Computed values

Formula; Symmetry; Functional; Remark; Result; measured
Li2NiSnO4; P4122; r2SCAN+U; -; "maximum on-site magnetic moment 1.69 μB; magnetic polarization J 0.00 T; energetic preference for ferromagnetism over the lowest-lying alternative ordering -2 meV per magnetic atom"; -
LiCa2NiN2; P4_2/mnm; DFT (r2SCAN); -; "maximum on-site magnetic moment 0.73 μB; magnetic polarization J 0.13 T; energetic preference for ferromagnetism over the lowest-lying alternative ordering 2 meV per magnetic atom"; -
HoCo3B2; P6/mmm; DFT (r2SCAN); 4f moments left out; "maximum on-site magnetic moment 0.59 μB; magnetic polarization J 0.00 T; modulus of the electron spin polarization P(EF) 0.00 %; energetic preference for ferromagnetism over the lowest-lying alternative ordering -15 meV per magnetic atom"; "saturation moment per atom = 1.627 μB (magnetization at 4.2 K up to 7 T); HoCo3B2 (phase not stated): ordered moment = 5.08 μB (for Ho, 4.5 K, neutron diffraction)"
Cu(BF4)F; P2_12_12_1; r2SCAN+U+rVV10; -; "maximum on-site magnetic moment 0.80 μB; magnetic polarization J 0.00 T; energetic preference for ferromagnetism over the lowest-lying alternative ordering -17.5 meV per magnetic atom"; -